Simulation summary

compound  space group  theory  result  lab value
Na$_{2}$Au  I4/mcm, #140  GGA-PBEsol  phonon-limited resistivity at 300 K 4.3 μΩ cm  -
Sr3In2As4  C2/c  r2SCAN+rVV10  net magnetic moment 0.00 μB/atom  -
NaBeSnF$_{7}$  P2$_{1}$/c, #14  r2SCAN+rVV10  calculated gap's slope with the logarithm of the volume 0.59 eV; gap's slope with pressure -43.7 meV per GPa; calculated least direct gap's slope with the logarithm of the volume 0.59 eV  -
LiYRhSb  F$\bar{4}$3m, #216  r²SCAN  volume 18.1 Å³/atom  -
HfBe$_{2}$H  P$\bar{6}$m2, #187  rev-vdW-DF2  formation energy -0.27 eV/atom  -
CsAg$_{2}$PS$_{4}$  C2, #5  r2SCAN+rVV10  density 4.26 g/cm³; energy above competing phases 9 meV/atom; cohesive energy 3.45 eV/atom  -
Ga2Sb2Te5  P3m1  r2SCAN+rVV10  volume 32.0 Å³/atom  -
NaAsS$_{2}$  Cc, #9  r²SCAN  volume 23.8 Å³/atom  NaAsS2 (P21/c): volume 23.13 Å³/atom (diffraction)